Simulation summary

At the GW (G0W0@r2SCAN) level, the (11-20) surface of KLaS2 [R-3m] (4.2 Å film) (remark: doubtful) shows a calculated energy gap of 5.66 eV. In the lab, KLaS2 (R-3m) shows a band gap of 3.82 eV (doped, band edge in photoluminescence excitation).
According to DFT (r2SCAN), a neutral Mo-site vacancy (v_Mo) (site 1 of 2) in VMo3Se8 [P-6m2] (simulation box of 36 atoms) has an average DOS within approximately ±0.4 eV of the Fermi level of 0.320 states/eV per atom, a spin polarization near EF of -1.01 % and a largest atomic spin magnetic moment of 1.101 μB.
According to rev-vdW-DF2, ZrCl4 (zirconium chloride) [P2/c] has a formation energy per atom of -1.98 eV atom⁻¹. When ZrCl4 (P2/c) is measured, the formation enthalpy is -230 kcal/mol (298 K).
According to DFT (r2SCAN), Bi2NiRbCs [Cmcm] has an energy relative to the composition-weighted average of Cs2NiBi2 and Rb2NiBi2 in their Cmcm forms of -11.73 meV per atom.
According to HSEsol, the (100) surface of WZnAl2 [I-4m2] (7.4 Å film) has an average DOS within approximately ±0.2 eV of the Fermi level of 0.236 states/eV per atom.
At the r2SCAN+SOC level, Ca2AgCu3P4 [P-4m2] shows an average DOS within approximately ±0.4 eV of the Fermi level of 0.312 states/eV per atom.
According to HISS+SOC, a (010)-cut slab of ScSr2SbO6 (thickness of about 11 Å, with substitution of the outermost O by Se) has an EA of 4.95 eV.
At the DFT-PBEsol level, Pd4NiCoFe4Mn2 [Pmm2] shows an average DOS within approximately ±0.4 eV of the Fermi level of 0.990 states/eV per atom, a spin polarization near EF of -38.28 %, a largest atomic spin magnetic moment of 3.441 μB and an energy relative to the composition-weighted average of Mn2Fe4CoNi5 and Mn2Fe4CoPd5 in their Pmm2 forms of 23.10 meV per atom.
According to DFT (LDA), a substitutional Sn impurity at the Sb site (SnSb) in Na2FrSbS4 [I-42m] (sublattice concentration 1/4) (remark: doubtful: it includes the strain energy of another functional's geometry) has a substitutional energy of 0.53 eV.
According to DFT (r2SCAN), a neutral Ca-site vacancy (VCa) in Rh2CaGe2 [I4/mmm] (simulation box of 25 atoms) has an average DOS within approximately ±0.4 eV of the Fermi level of 0.338 states/eV per atom.
According to DFT-PBEsol, a neutral Ga-site vacancy (VGa) in Ga4Pd3Ba [P4/mmm] (simulation box of 32 atoms) has an average DOS within approximately ±0.4 eV of the Fermi level of 0.460 states/eV per atom.
According to DFT (r2SCAN), the (101) surface plane of Al2Ta3 [P4/mbm] (t_film = 10.8 Å) has an average nearest-neighbor distance of 2.610 Å, a z_max − z_min of the slab's atomic positions of 9.839 Å and a shortest interatomic distance d_min of 2.474 Å.
At the DFT-PBEsol level, Ga substituting for Co in Co2FeAl [Fm-3m] (1 in 16) shows an average DOS within approximately ±0.4 eV of the Fermi level of 0.551 states/eV per atom, a spin polarization near EF of -25.54 %, a net spin magnetization integrated over the cell of 39.29 μB and a largest atomic spin magnetic moment of 2.762 μB.
At the HSEsol level, a substitutional Ni impurity at the Ga site (NiGa) (site 2 of 6) in ordered Ga0.75Al0.25P0.75Sb0.25 [P3m1] (sublattice concentration 1/18) (remark: doubtful) shows a net spin magnetization integrated over the cell of 1.001 μB.
According to hybrid DFT (HSE06), Sc3Y5As4P4 [C2/m] has a formation energy per atom of -1.74 eV atom⁻¹.
According to DFT (r2SCAN), a substitutional Ni impurity at the Co site (NiCo) in CoFe3Mn2 [P3m1] (sublattice concentration 1/6) (remark: doubtful: the cells may be in different spin or electronic states, so their differences needn't come from the stated change) has an average DOS within approximately ±0.4 eV of the Fermi level of 0.765 states/eV per atom, a spin polarization near EF of 60.32 %, a net spin magnetization integrated over the cell of 67.53 μB and a largest atomic spin magnetic moment of 2.870 μB.